crystal	space group	case	theory	remark	highest Γ-point phonon frequency [cm^-1]	expt.
W2Zr2S7Se	P3m1	-	rVV10	without LO-TO splitting	391	-
Al7P2Bi3Sb2	R3m	-	GGA-PBEsol	without LO-TO splitting	417	-
L10 RhV	-	-	GGA-PBEsol	without LO-TO splitting	256	-
Li5H4F	C2/m	-	SevenNet-l3i5 (machine-learned potential)	without LO-TO splitting	1139	-
HgSrSi	P6_3/mmc	-	SOGGA	without LO-TO splitting	275	-
InScN2	R-3m	at 10 GPa	GGA-PBEsol	without LO-TO splitting	617	-
Be3HgS2Se2	Pmm2	-1.6% biaxial strain in the (001) plane	r²SCAN	without LO-TO splitting	613	-
MnAuS2	R-3m	-	GGA-PBEsol	without LO-TO splitting	445	-
AlCuRuNb	F-43m	-	r²SCAN	without LO-TO splitting	287	-
TlAu2Sb	R-3m	-	PET-OMAD-S (machine-learned potential)	without LO-TO splitting	109	-
InB3P2Sb2	P-4m2	-	r²SCAN	without LO-TO splitting	638	-
delafossite silver aluminium oxide	R-3m	+0.8% biaxial strain in the (10-10) plane	r²SCAN+D4	without LO-TO splitting	705	unstrained AgAlO2 (3-layer polytype, R-3m): highest zone-centre phonon = 711 cm⁻¹ (powder, Raman)
Ca2AlTaO6	Fm-3m	-	HSE	without LO-TO splitting	936	-
Ge3Si5	R3m	-0.8% uniaxial strain along [0001]	PET-OMAD-S (machine-learned potential)	without LO-TO splitting	485	-
tetragonal AgCsCl2	-	-	r²SCAN	without LO-TO splitting	220	-
VCsOBr3Cl	P1	-	r²SCAN+rVV10	without LO-TO splitting	1057	-
IrKS2	P-3m1	-	LDA	without LO-TO splitting	357	-
ZrY2P3	I4/mmm	+1% biaxial strain in the (001) plane, other dimensions held	PET-OMat-S (machine-learned potential)	without LO-TO splitting	323	-
AgRuY2C	P4/mmm	-	MACE-MPA-0 (machine-learned potential)	without LO-TO splitting	666	-
InScS2	P6_3/mmc	-1.5% biaxial strain in the (0001) plane	PET-OMAD-S (machine-learned potential)	without LO-TO splitting	360	-
Ga3AlSb2P2	Cmm2	-	r²SCAN	without LO-TO splitting	389	-
HgZr2Mg2	I4/mmm	-	GGA-PBEsol	without LO-TO splitting	257	-
In5AsSb4	Imm2	-	r²SCAN	without LO-TO splitting	207	-
AlGa3As3Sb	R3m	-	GFN1-xTB (tight binding)	without LO-TO splitting	311	-
hexagonal C40 titanium disilicide	-	-	HSE	without LO-TO splitting	398	-
AuRhIr2Ba2B4	C222	-	GGA-PBEsol	without LO-TO splitting	633	-
MoZr3	Immm	-	HSE	without LO-TO splitting	207	-
HfS2 (hafnium(IV) sulfide)	R-3m	at 1 GPa	vdW-DF2	without LO-TO splitting	319	HfS2 (P-3m1) at ambient pressure: highest zone-centre phonon = 338 cm⁻¹ (Raman at room temperature)
MnTi3Mo2	R-3m	-	GGA-PBEsol	without LO-TO splitting	424	-
GaNaAs	C2/m	-	r²SCAN	without LO-TO splitting	263	-
VP4 (vanadium tetraphosphide)	C2/c	-0.8% biaxial strain in the (100) plane	r²SCAN	without LO-TO splitting	503	-
AlCu2Ti	P2/m	-	SevenNet-l3i5 (machine-learned potential)	without LO-TO splitting	390	-